Simulation summary

| Compound | Space group | System | Method | Remark | Result | expt. |
|---|---|---|---|---|---|---|
| Mg2TiGeO6 | R3, rhombohedral | under biaxial strain of +3.6% in the (0001) plane | RPBE | - | hole mass (harmonic mean over directions) 1.151 m_e; energy relative to the unstrained cell 30.05 meV/atom; mean in-plane stress, positive in tension 11.93 GPa | - |
| ordered Mg0.25Zn0.75O | P-43m, cubic | - | PBEsol | - | volume 11.8 Å³ per atom | - |
| ReO3-type WO3 | - | - | BLYP+U | - | lowest optical phonon at the zone centre (negative if imaginary) -299.7 cm⁻¹ | - |
| Co4NiSn10 | I4/mmm, tetragonal | - | r2SCAN | - | density of states within about 0.4 eV of the Fermi level 0.412 states/eV per atom | - |
| CaGe6N8 | Imm2, orthorhombic | - | PBEsol | - | hole mass (harmonic mean over directions) 1.478 m_e | - |
| Ti2PtPdSi4 | Pm, monoclinic | - | PBE | - | volume 15.0 Å³ per atom | - |
| CsCl-type LiAg | Pm-3m, cubic | - | MACE-MPA-0 (machine-learned potential) | - | volume 16.1 Å³ per atom | volume 15.90 Å³/atom (diffraction) |
| NaSr2CBr | P4mm, tetragonal | - | PBE | - | formation energy -0.22 eV per atom | - |
| ordered Hf0.5Zr0.5S2 | - | two-dimensional (2D) nanosheet | r2SCAN+rVV10 | - | ionization energy 6.67 eV | - |
| 2H-Si0.5Ge0.5 | - | - | GFN1-xTB (tight binding) | - | longitudinal speed of sound in a polycrystal 5.916 km/s; transverse speed of sound in a polycrystal 3.246 km/s; elastic Debye temperature 377.9 K | - |
| Sr2HfRuO6 | P4/mmm, tetragonal | - | PBEsol | doubtful | formation energy -2.60 eV per atom | - |
| AgAl3 | P4/mmm, tetragonal | - | PBE | - | lattice constant a 2.888 Å; lattice constant c 8.017 Å; density 4.688 g/cm³; mean distance to the nearest neighbour 2.861 Å; shortest distance from Al to its first shell of neighbours 2.860 Å; longest distance from Al to its first shell of neighbours 2.888 Å | - |